Calculated properties

hexagonal hafnium diboride by r2SCAN meta-GGA => E_f -1.08 eV/atom; vs measured: formation enthalpy = -336.6 kJ/mol (hexagonal, 298 K)
Bi3O4Cl [C2/c] by DFT-LDA => E_f -1.50 eV/atom
GdScS3 [Pnma] by BLYP => E_f -2.09 eV/atom
PrFe4P12 (praseodymium iron phosphide) [Im-3] by HSE06+D3 => E_f -0.58 eV/atom
ZnCo2O4 [Fd-3m] by GGA-PBEsol => E_f -1.28 eV/atom
LiMgVO4 (lithium magnesium vanadium oxide) [Cmcm] by PBE+D3 => E_f -2.56 eV/atom
KAsSe2 [Cc] by r²SCAN0 => E_f -0.75 eV/atom
KBiSe2 (potassium bismuth selenide) [R-3m] by HSE06, corrected for spin-orbit coupling => E_f -0.77 eV/atom
AlB2-type zirconium diboride by HSE06 hybrid DFT => E_f -1.11 eV/atom; vs measured: formation enthalpy = -326.6 kJ/mol, or -1.128 eV/atom (AlB2 type (C32))
Bi2Hg3S2Cl8 [C2/m] by RPBE (remark: it relaxed far from the starting structure) => E_f -0.66 eV/atom
B2 YMg [Pm-3m] by rev-vdW-DF2 => E_f -0.10 eV/atom; vs measured: formation enthalpy = -25.3 kJ/mol (by calorimetry)
potassium iodide [Fm-3m] by vdW-DF3-opt2 => E_f -1.52 eV/atom; vs measured: formation enthalpy = -327.9 kJ/mol (compiled standard enthalpy)
3R-LaCuO2 by SCAN => E_f -2.53 eV/atom
Ba4Cu3Ge20 [Pm-3n] by rVV10 => E_f -0.29 eV/atom
antifluorite lithium selenide [Fm-3m] by r²SCAN+rVV10 => E_f -1.42 eV/atom; vs measured: formation enthalpy = -401.8 kJ/mol
claudetite I (arsenic trioxide) by revTPSS => E_f -1.18 eV/atom; vs measured: formation enthalpy = -654.7 kJ/mol, or -1.357 eV/atom (298.15 K, critical compilation of thermochemical measurements)
lithium molybdate [R-3] by HSEsol => E_f -2.21 eV/atom; vs measured: formation enthalpy = -1520 kJ/mol (298.15 K, National Bureau of Standards evaluation of thermochemical measurements)
cubic gallium phosphide by revTPSS => E_f -0.37 eV/atom; vs measured: formation enthalpy = -24.8 kcal/mol, or -0.538 eV/atom (sphalerite, 298 K, from cell with red phosphorus, emf)
ScMn2 Laves phase by MACE-MPA-0 (a learned potential that was trained on PBE), at its own relaxed structure and not DFT's => E_f -0.14 eV/atom
cubic yttrium oxide [Ia-3] by r²SCAN+D4 => E_f -3.92 eV/atom; vs measured: formation enthalpy = -1905.3 kJ/mol (298 K)
cubic perovskite potassium niobate by PBE+D3 => E_f -2.57 eV/atom; vs measured: KNbO3 (orthorhombic perovskite, Amm2): formation enthalpy = -1336 kJ/mol, or -2.769 eV/atom (powder, 298 K, oxide melt solution calorimetry with thermochemical cycle)
alpha-VIr [Cmmm] by r²SCAN-L => E_f -0.56 eV/atom
jeppeite (potassium hexatitanate) by vdW-DF-cx => E_f -3.06 eV/atom
antifluorite rubidium oxide by rVV10 => E_f -1.12 eV/atom; vs measured: formation enthalpy = -78.9 kcal/mol (marked doubtful in source)